DFT results

formula  system  theory  result  expt.
rock-salt hafnium(IV) carbide  -  PBE  a-axis length 4.651 Å; D$_{calc}$ 12.57 g cm⁻³; average nearest-neighbour interatomic distance 2.326 Å; avg. distance from C to its 6 NNs 2.326 Å  a = 4.636 Å (X-ray diffraction), density = 12.67 g/cm³ (fcc)
PtTe2  (10-10) film, about 14 Å thick  PBE  a-axis length 4.082 Å; lattice parameter b 5.334 Å; average nearest-neighbour interatomic distance 2.682 Å; thickness excluding van der Waals radii 12.71 Å  -